DFT results

Formula, Symmetry, System, Functional, Remark, Result, observed
L12 Fe3Ge, -, parallel spins, SCAN+rVV10, -, density of states within about 0.2 eV of the Fermi energy 0.432 states/eV per atom; average Fermi velocity 4.870 10⁵ m/s; spin polarisation in the vicinity of the Fermi level 16.28 %; maximum site-projected spin moment 2.621 μB, "Fe3Ge (Pm-3m): ordered moment = 2.2 μB (for Fe, by magnetisation measurements)"
Ba2InBi5, I4mm, -, GGA-PBEsol, -, density of states within about 0.2 eV of the Fermi energy 0.592 states/eV per atom; VRH shear modulus G 16.57 GPa; Hill-averaged Young's modulus 43.20 GPa; elastic constant C11 72.83 GPa; elastic constant C12 21.53 GPa; elastic constant C13 28.28 GPa, -
Al2Ru2Ce2C, C2/m, "under uniaxial strain of -1.5% in the [100] direction, other dimensions fixed", r²SCAN, "doubtful: the cells may be in different spin or electronic states, so their differences needn't come from the stated change", density of states within about 0.2 eV of the Fermi energy 1.106 states/eV per atom; spin polarisation in the vicinity of the Fermi level 50.86 %; maximum site-projected spin moment 0.694 μB, -
L12 InAg3, -, under uniaxial strain of +3.6% in the [111] direction, GGA-PBEsol, -, density of states within about 0.2 eV of the Fermi energy 0.294 states/eV per atom; average Fermi velocity 12.29 10⁵ m/s; strain energy 8.539 meV per atom; σ_uniaxial (tensile > 0) 3.841 GPa, -
PbAuSb, F-43m, -, AM05, -, density of states within about 0.2 eV of the Fermi energy 0.313 states/eV per atom; average Fermi velocity 7.073 10⁵ m/s, -
AlCo2YCa, Imm2, -, GGA-PBEsol, -, "density of states within about 0.2 eV of the Fermi energy 0.775 states/eV per atom; VRH shear modulus G 37.44 GPa; Hill-averaged Young's modulus 98.14 GPa; Poisson's ratio (Hill) 0.311; polycrystalline longitudinal sound velocity 5.204 km/s; speed of sound (shear waves, polycrystal) 2.727 km/s", -
PbCu2Hf2SiAs2, P-4m2, -, r²SCAN, -, density of states within about 0.2 eV of the Fermi energy 0.121 states/eV per atom; VRH shear modulus G 64.47 GPa; Hill-averaged Young's modulus 164.2 GPa; elastic constant C11 220.2 GPa; elastic constant C12 81.75 GPa; elastic constant C13 79.53 GPa, -
Ga2Ru4MnMg, P4/mmm, at 7.5 gigapascals, DFT-LDA, -, density of states within about 0.2 eV of the Fermi energy 0.847 states/eV per atom; spin polarisation in the vicinity of the Fermi level 15.56 %; maximum site-projected spin moment 2.237 μB; spin-orbit-induced magnetic anisotropy energy (positive for an easy axis) 0.018 meV per atom; magnetocrystalline anisotropy energy density (positive for an easy axis) 0.230 MJ/m³; orbital part of the moment on the most strongly magnetic element 0.040 μB, -
Nb4Zn, Fmmm, on the lattice of Nb4Au, r²SCAN, -, density of states within about 0.2 eV of the Fermi energy 0.907 states/eV per atom, -
Ga6Sr, P4/mmm, -, MS2, -, density of states within about 0.2 eV of the Fermi energy 0.326 states/eV per atom, -
ZnPd3Sr2Ge4, P-4m2, under uniaxial strain of -1% in the [001] direction, WC, -, density of states within about 0.2 eV of the Fermi energy 0.441 states/eV per atom, -
InIr4Ca2Si3, P-4m2, -, AM05, -, density of states within about 0.2 eV of the Fermi energy 0.401 states/eV per atom, -
Fe3PdPt, I4mm, -, GGA-PBEsol, -, density of states within about 0.2 eV of the Fermi energy 0.914 states/eV per atom; spin polarisation in the vicinity of the Fermi level -15.16 %; maximum site-projected spin moment 2.828 μB, -
rhombohedral Bi, R-3m, "+2% biaxial strain in the (10-10) plane, other dimensions held", HSE, -, density of states within about 0.2 eV of the Fermi energy 0.052 states/eV per atom, -
Al5TaTi4, P4/mmm, -0.8% (001) biaxial strain, r2SCAN+rVV10, -, density of states within about 0.2 eV of the Fermi energy 0.711 states/eV per atom, -
Ti2YN3, I4/mmm, -, DFT-LDA, "doubtful: the average over energy may be far from the value at the Fermi level itself, and can even change the other way", density of states within about 0.2 eV of the Fermi energy 0.421 states/eV per atom, -
BiAg3Se4, I-42m, -, SCAN+rVV10, -, density of states within about 0.2 eV of the Fermi energy 0.487 states/eV per atom, -
Mg2Co3Ti2, R3m, -, N12, -, density of states within about 0.2 eV of the Fermi energy 1.090 states/eV per atom; spin polarisation in the vicinity of the Fermi level -16.53 %; maximum site-projected spin moment 1.203 μB, -
AlIn2Sb3, I4/mmm, under uniaxial strain of +3% in the [110] direction, revTPSS, -, density of states within about 0.2 eV of the Fermi energy 0.595 states/eV per atom, -
chromium disilicide, P4/mmm, -, DFT-LDA, not the ground state, density of states within about 0.2 eV of the Fermi energy 0.944 states/eV per atom; average Fermi velocity 2.286 10⁵ m/s; spin polarisation in the vicinity of the Fermi level 1.36 %; maximum site-projected spin moment 0.942 μB, -
Hf2LiCl6, P-31m, at 2 gigapascals, r²SCAN, -, density of states within about 0.2 eV of the Fermi energy 0.766 states/eV per atom, -
cubic SrVO3, Pm-3m, -, GGA-PBEsol, -, density of states within about 0.2 eV of the Fermi energy 0.317 states/eV per atom; spin polarisation in the vicinity of the Fermi level 10.30 %, -
Ru6Zr2C, Fm-3m, -, r²SCAN, -, density of states within about 0.2 eV of the Fermi energy 0.782 states/eV per atom, -
CuPr2N3, Immm, -, GGA-PBEsol, -, density of states within about 0.2 eV of the Fermi energy 2.197 states/eV per atom; spin polarisation in the vicinity of the Fermi level 90.52 %; maximum site-projected spin moment 1.461 μB, -
Sn2SiGe5C2, Cm, -, GGA-PBEsol, -, density of states within about 0.2 eV of the Fermi energy 0.099 states/eV per atom, -
VSCl, C2/m, under uniaxial strain of -0.8% in the [010] direction, DFT-LDA, "doubtful: the average over energy may be far from the value at the Fermi level itself, and can even change the other way", density of states within about 0.2 eV of the Fermi energy 0.684 states/eV per atom, -
Al, Fm-3m, -, rSCAN, -, density of states within about 0.2 eV of the Fermi energy 0.370 states/eV per atom; average Fermi velocity 14.87 10⁵ m/s, -
Pd3PtTe6, R3m, -, MS-PBEl, -, density of states within about 0.2 eV of the Fermi energy 0.367 states/eV per atom, -
Zn2PdCu3Ca, Fmm2, -1.6% (001) biaxial strain, GGA-PBEsol, doubtful, density of states within about 0.2 eV of the Fermi energy 0.340 states/eV per atom, -
Al2InC, R-3m, -, vdW-DF3-opt2, -, density of states within about 0.2 eV of the Fermi energy 0.135 states/eV per atom, -
NiCaO2, P4/mmm, -, r²SCAN, -, density of states within about 0.2 eV of the Fermi energy 0.480 states/eV per atom; average Fermi velocity 2.471 10⁵ m/s; spin polarisation in the vicinity of the Fermi level -56.56 %; maximum site-projected spin moment 0.549 μB, -
Ni4Co, R-3m, under uniaxial strain of +1.2% in the [0001] direction, r2SCAN-L, -, density of states within about 0.2 eV of the Fermi energy 1.216 states/eV per atom; spin polarisation in the vicinity of the Fermi level -74.69 %; maximum site-projected spin moment 1.740 μB, -